With HSE06, we obtain for Cd₄SSe₂Te in R3m a density of states within about 0.2 eV of the Fermi level of 0.106 states/eV per atom.
Experiment gives ZrTe (P-6m2) a volume of 23.68 Å³/atom (diffraction). Calculations on ZrTe in P4/nmm with r2SCAN+D3(BJ) yield a volume of 25.1 Å³ per atom.